| Compound | Space group | System | Method | Result | experimental value |
|---|---|---|---|---|---|
| lead zirconium oxide (PbZrO3) | #221 | at 5 gigapascals | PET-MAD-S 1.6 (machine-learned potential) | VRH shear modulus G 90.33 GPa; aggregate Young's modulus Y (VRH) 234.0 GPa; second-order elastic constant C11 367.6 GPa; second-order elastic constant C12 102.1 GPa; second-order elastic constant C44 69.50 GPa; ν_H 0.295 | PbZrO3 (cubic perovskite, Pm-3m) at ambient pressure: C11 180 GPa (single crystal, paraelectric phase, just above Tc, slightly clamped, Brillouin light scattering), C44 71.3 GPa (single crystal, paraelectric phase, about 151 K above the antiferroelectric transition, Brillouin light scattering) |
| In6Sb5Bi | P-4m2 | - | DFT-PBE | VRH shear modulus G 18.21 GPa; aggregate Young's modulus Y (VRH) 46.67 GPa; second-order elastic constant C11 63.34 GPa; second-order elastic constant C12 16.01 GPa; second-order elastic constant C13 27.39 GPa; second-order elastic constant C33 51.93 GPa | - |
| Al2AsSb | #160 | - | SevenNet-0 (machine-learned potential) | VRH shear modulus G 21.78 GPa; aggregate Young's modulus Y (VRH) 57.72 GPa; second-order elastic constant C11 82.98 GPa; second-order elastic constant C12 39.47 GPa; second-order elastic constant C13 37.95 GPa; second-order elastic constant C33 99.45 GPa | - |
| cadmium zinc oxide (CdZn4O5) | #160 | - | MACE-MPA-0 (machine-learned potential) | VRH shear modulus G 33.69 GPa; aggregate Young's modulus Y (VRH) 92.11 GPa; second-order elastic constant C11 171.2 GPa; second-order elastic constant C12 86.02 GPa; second-order elastic constant C13 80.57 GPa; second-order elastic constant C33 204.8 GPa | - |
| magnesium zinc aluminum oxide (MgZnAl4O8) | #216 | - | SevenNet-0+D3(BJ) (machine-learned potential) | VRH shear modulus G 90.17 GPa; aggregate Young's modulus Y (VRH) 233.4 GPa; second-order elastic constant C11 263.4 GPa; second-order elastic constant C12 151.5 GPa; second-order elastic constant C44 124.2 GPa; ν_H 0.294 | - |
| Zn2SnGeO6 | #146 | - | rigid-ion Morse (force field) | VRH shear modulus G 108.8 GPa; aggregate Young's modulus Y (VRH) 278.4 GPa; second-order elastic constant C11 362.1 GPa; second-order elastic constant C12 133.1 GPa; second-order elastic constant C13 133.6 GPa; second-order elastic constant C33 363.8 GPa | - |
| NaEuGa6 intermetallic | #123 | - | MACE-MPA-0 (machine-learned potential) | VRH shear modulus G 22.00 GPa; aggregate Young's modulus Y (VRH) 55.42 GPa; second-order elastic constant C11 62.23 GPa; second-order elastic constant C12 25.58 GPa; second-order elastic constant C13 28.34 GPa; second-order elastic constant C33 56.63 GPa | - |
| CoPtSi4 | R-3m | - | PET-OMat-S (machine-learned potential) | VRH shear modulus G 41.74 GPa; aggregate Young's modulus Y (VRH) 114.7 GPa; second-order elastic constant C11 218.7 GPa; second-order elastic constant C12 114.1 GPa; second-order elastic constant C13 118.5 GPa; second-order elastic constant C33 229.1 GPa | - |
| TiGe2S2O4 | #1 | - | SevenNet-l3i5 (machine-learned potential) | VRH shear modulus G 16.70 GPa; aggregate Young's modulus Y (VRH) 41.00 GPa; ν_H 0.228; longitudinal wave velocity of the polycrystalline aggregate 3.864 km/s; polycrystalline shear wave velocity 2.294 km/s; Debye temperature (elastic) 285.0 K | - |
| tungsten titanium silicide (WTiSi2) | #166 | - | PET-OMat-S (machine-learned potential) | VRH shear modulus G 45.80 GPa; aggregate Young's modulus Y (VRH) 123.5 GPa; second-order elastic constant C11 199.7 GPa; second-order elastic constant C12 73.53 GPa; second-order elastic constant C13 128.6 GPa; second-order elastic constant C33 169.7 GPa | - |
| niobium vanadium nitride (NbVN2) | #51 | - | MACE-MPA-0 (machine-learned potential) | VRH shear modulus G 138.8 GPa; aggregate Young's modulus Y (VRH) 359.1 GPa | - |
| zinc-blende GaN | - | - | PET-OMat-S+D3(BJ) (machine-learned potential) | VRH shear modulus G 107.4 GPa; aggregate Young's modulus Y (VRH) 267.4 GPa; second-order elastic constant C11 261.4 GPa; second-order elastic constant C12 131.2 GPa; second-order elastic constant C44 150.2 GPa; ν_H 0.245 | C11 285 GPa (4.7 K, picosecond acoustics); GaN (F-43m): Young's modulus 293 GPa (film, Berkovich nanoindentation), C12 149 GPa (film, 515 nm, 295 K, surface Brillouin scattering), C44 157.7 GPa (film, 515 nm, 295 K, surface Brillouin scattering); GaN (P63mc): shear modulus 118 GPa, Poisson's ratio 0.183 (298 K) |
| AuPd3In4 intermetallic | #156 | - | MACE-MPA-0 (machine-learned potential) | VRH shear modulus G 6.31 GPa; aggregate Young's modulus Y (VRH) 18.30 GPa; second-order elastic constant C11 57.20 GPa; second-order elastic constant C12 52.61 GPa; second-order elastic constant C13 66.70 GPa; second-order elastic constant C33 134.9 GPa | - |
| silver gallium aluminum oxide (Ag2GaAlO4) | #164 | - | DFT-PBE | VRH shear modulus G 52.75 GPa; aggregate Young's modulus Y (VRH) 141.2 GPa; second-order elastic constant C13 65.41 GPa; second-order elastic constant C44 18.24 GPa; ν_H 0.338 | - |
| scandium indium gallium nitride (Sc4InGaN6) | #6 | - | DFT-PBEsol | VRH shear modulus G 117.5 GPa; aggregate Young's modulus Y (VRH) 295.9 GPa; ν_H 0.259; longitudinal wave velocity of the polycrystalline aggregate 8.048 km/s; polycrystalline shear wave velocity 4.589 km/s | - |
| SiGe | #25 | - | Tersoff (force field) | VRH shear modulus G 56.30 GPa; aggregate Young's modulus Y (VRH) 138.7 GPa | - |
| TlLi2CuO2 | I4mm | - | MACE-MPA-0 (machine-learned potential) | VRH shear modulus G 12.80 GPa; aggregate Young's modulus Y (VRH) 35.57 GPa; second-order elastic constant C11 86.33 GPa; second-order elastic constant C12 42.80 GPa; second-order elastic constant C13 39.31 GPa; second-order elastic constant C33 70.40 GPa | - |
| Sr4Cd4Pb3Te3 | Cm | - | PET-OMAD-S (machine-learned potential) | VRH shear modulus G 11.51 GPa; aggregate Young's modulus Y (VRH) 30.76 GPa | - |
| copper scandium aluminum oxide (Cu2ScAlO4) | #164 | - | DFT-PBEsol | VRH shear modulus G 56.44 GPa; aggregate Young's modulus Y (VRH) 151.5 GPa; second-order elastic constant C11 231.2 GPa; second-order elastic constant C12 79.62 GPa; second-order elastic constant C13 108.2 GPa | - |
| Al2NP | #160 | - | DFT (LDA) | VRH shear modulus G 59.87 GPa; aggregate Young's modulus Y (VRH) 153.2 GPa; second-order elastic constant C11 192.6 GPa; second-order elastic constant C12 64.54 GPa; second-order elastic constant C13 65.27 GPa; second-order elastic constant C33 281.7 GPa | - |
| zinc selenide (ZnSe) | - | - | PBE+D3(BJ) | VRH shear modulus G 27.37 GPa; aggregate Young's modulus Y (VRH) 71.76 GPa; total energy per atom referenced to the wurtzite (B4) structure -5.46 meV atom⁻¹; ν_H 0.311; longitudinal wave velocity of the polycrystalline aggregate 4.343 km/s | shear modulus 28.9 GPa (polycrystal, ultrasonic pulse-echo overlap), Young's modulus 67 GPa (zincblende), Poisson's ratio 0.28 (polycrystal, CVD), longitudinal speed of sound 4.58 km/s |
| Ge | Ia-3 | - | Tersoff (force field) | VRH shear modulus G 37.67 GPa; aggregate Young's modulus Y (VRH) 96.27 GPa; total energy with respect to the diamond structure 262.9 meV atom⁻¹; ν_H 0.278; estimated Vickers hardness (empirical correlation) 5.689 GPa; longitudinal wave velocity of the polycrystalline aggregate 4.615 km/s | Ge (Fd-3m): shear modulus 54.6 GPa, Young's modulus 133 GPa (polycrystal, 298 K), Poisson's ratio 0.28, microindentation hardness 7.8 GPa, longitudinal speed of sound 5400 m/s (low frequency) |
| AuCu3-type ScIn3 | Pm-3m | - | PET-OMat-S (machine-learned potential) | VRH shear modulus G 17.71 GPa; aggregate Young's modulus Y (VRH) 47.88 GPa; second-order elastic constant C11 73.12 GPa; second-order elastic constant C12 44.29 GPa; second-order elastic constant C44 20.32 GPa; ν_H 0.352 | - |
| InB3P4 | #215 | in the GaB3P4 lattice | MACE-MPA-0 (machine-learned potential) | VRH shear modulus G 54.42 GPa; aggregate Young's modulus Y (VRH) 148.0 GPa; second-order elastic constant C11 221.8 GPa; second-order elastic constant C12 153.3 GPa; second-order elastic constant C44 74.22 GPa; ν_H 0.360 | - |
| ZnGa2O4 spinel | - | - | PBEsol+D3 | VRH shear modulus G 81.06 GPa; aggregate Young's modulus Y (VRH) 213.6 GPa; second-order elastic constant C11 265.0 GPa; second-order elastic constant C12 159.7 GPa; second-order elastic constant C44 108.2 GPa | Young's modulus 227 GPa (polycrystal) |
| Zr5S9Se | #156 | - | MACE-MPA-0+D3(BJ) (machine-learned potential) | VRH shear modulus G 23.46 GPa; aggregate Young's modulus Y (VRH) 59.98 GPa; second-order elastic constant C11 149.3 GPa; second-order elastic constant C12 30.53 GPa; second-order elastic constant C13 15.03 GPa; second-order elastic constant C33 48.65 GPa | - |
| Y3AlN4 | P3m1 | - | DFT-PBEsol | VRH shear modulus G 31.93 GPa; aggregate Young's modulus Y (VRH) 87.97 GPa; second-order elastic constant C11 177.1 GPa; second-order elastic constant C12 122.0 GPa; second-order elastic constant C13 112.6 GPa | - |
| cubic PbTiO3 | #221 | - | PBEsol+U | VRH shear modulus G 99.05 GPa; aggregate Young's modulus Y (VRH) 252.3 GPa; second-order elastic constant C11 322.5 GPa; second-order elastic constant C12 117.7 GPa; second-order elastic constant C44 96.87 GPa | C11 234 GPa (cubic paraelectric, 783 K), C44 62 GPa (cubic paraelectric, 783 K); PbTiO3 (P4mm): Young's modulus 81 GPa (298 K) |
| CoCu2Sn intermetallic | #99 | - | PET-OMat-S (machine-learned potential) | VRH shear modulus G 34.11 GPa; aggregate Young's modulus Y (VRH) 93.66 GPa; second-order elastic constant C11 142.9 GPa; second-order elastic constant C12 118.2 GPa; second-order elastic constant C13 98.87 GPa; second-order elastic constant C33 190.9 GPa | - |
| hafnium zirconium vanadium nitride (Hf2Zr3VN6) | #156 | - | PET-OMAD-S (machine-learned potential) | VRH shear modulus G 134.1 GPa; aggregate Young's modulus Y (VRH) 341.0 GPa; second-order elastic constant C11 445.2 GPa; second-order elastic constant C12 152.4 GPa; second-order elastic constant C13 142.1 GPa; second-order elastic constant C33 471.1 GPa | - |
| PbSi2N4 | #9 | - | GFN1-xTB (tight binding) | VRH shear modulus G 63.81 GPa; aggregate Young's modulus Y (VRH) 167.0 GPa | - |
| HfZrTiN3 | P3m1 | - | PET-MAD-S 1.6 (machine-learned potential) | VRH shear modulus G 140.4 GPa; aggregate Young's modulus Y (VRH) 347.6 GPa; second-order elastic constant C11 390.7 GPa; second-order elastic constant C12 111.2 GPa; second-order elastic constant C13 153.8 GPa; second-order elastic constant C33 371.7 GPa | - |